Computed values

* InGaB2As4 in Cm, at 10 GPa: LDA (VWN) computed band gap 0.00 eV
* NiPt in P2/m, +1% uniaxial strain along [001]: DFT-HSE06 computed band gap 0.00 eV; vs measured: unstrained Pt0.5Ni0.5 (alloy, disordered fcc, Fm-3m): band gap 0 eV (a metal, no gap)
* Sr3NiN2O in P4/mmm, +1.5% biaxial strain in the (001) plane: M06-SX computed band gap 2.75 eV
* AuBiTe in C2/c: r²SCAN+D3(BJ)-ATM (remark: doubtful: the gap is so narrow that the bands may be crossed or inverted) computed band gap 0.12 eV
* AlGaB4 in Immm: LDA (VWN) computed band gap 0.00 eV
* MgZr2Pt9 in P4/mmm, -1% biaxial strain in the (110) plane: DFT-HSE06 computed band gap 0.00 eV
* Co5Ni3Pt2 in Amm2, +4.5% shear strain between [010] and [001]: HSEsol computed band gap 0.00 eV
* Co7Sn in Fm-3m, on the lattice of Rh7Sn: vdW-DF-cx computed band gap 0.00 eV
* Ag5Cu in P4/mmm: DFT-HSE06 computed band gap 0.00 eV
* AlMnNi2C in P4/mmm: DFT-PBEsol computed band gap 0.00 eV
* Cd4Te3S in Amm2: DFT-HSE06 computed band gap 1.26 eV
* Li2HgSiSSe3 in Cm: DFT-HSE06 computed band gap 2.30 eV
* SrAuO2 in C2/m, -0.5% uniaxial strain along [010]: evGW@r²SCAN computed band gap 3.68 eV
* ZrCu4Zn in F-43m: DFT-PBEsol computed band gap 0.00 eV
* chalcopyrite ZnGeAs2 in I-42d, +2.4% uniaxial strain along [100]: DFT-PBEsol (remark: doubtful: the gap is so narrow that the bands may be crossed or inverted) computed band gap 0.04 eV; vs measured: unstrained ZnGeAs2 (chalcopyrite, I-42d): band gap 1.16 eV
* Li3VO4 in I4/mmm: DFT-HSE06 computed band gap 1.43 eV; vs measured: Li3VO4 (Pmn21): optical gap 3.87 eV (single crystal, UV-visible transmission edge)
* Ca2CuO2Cl2 in I4/mmm: LAK computed band gap 0.00 eV; vs measured: optical gap 2.04 eV (charge-transfer peak in steady-state reflectivity at room temperature)
* Rb4HfS4 in I-42m, at 1 GPa: DFT-HSE06 computed band gap 3.40 eV
* SrNiSb2O6 in R3, on the lattice of SrPdSb2O6: r²SCANh (remark: doubtful: the k-points may have missed a band edge, or a crossing of bands) computed band gap 2.07 eV
* BaSiH6 in Fm-3m: DFT-HSE06 computed band gap 3.18 eV
* Na2BeGeP2 in P3m1: DFT-HSE06 computed band gap 1.85 eV
* C6N4 in P21/c, at 6 GPa: HSE03 computed band gap 2.39 eV
* In2AlNAs2 in P-3m1: PBEsol+D3(BJ) computed band gap 0.00 eV
* Hf3Zr3PtSb2 in P-62m, -1% biaxial strain in the (11-20) plane: rMS-RPBEl computed band gap 0.00 eV
* Sb3GaPAs3 in Cm: DFT (LDA) computed band gap 0.00 eV
* Pd6Ga in R-3: DFT-HSE06 computed band gap 0.00 eV
* Ga8TeSe4S3 in P3m1, -0.8% biaxial strain in the (0001) plane: rev-vdW-DF2 (remark: doubtful: the gap is so narrow that the bands may be crossed or inverted) computed band gap 0.11 eV
* 2H-ZnSe, -1.5% uniaxial strain along [1-100]: DFT-HSE06 computed band gap 2.34 eV; vs measured: unstrained ZnSe (wurtzite, P63mc): band gap 2.8 eV
* RaP2O6 in P-31m, on the lattice of RaAs2O6: DFT-HSE06 computed band gap 5.22 eV
* MgHg3S4 in R3m: HSE12 computed band gap 1.24 eV
* InGa2Al3N6 in P3m1, -1.5% biaxial strain in the (0001) plane: PBEsol+D3(BJ) computed band gap 1.05 eV
* YAuOS in Cmme: GW (G0W0@HSE06) computed band gap 0.83 eV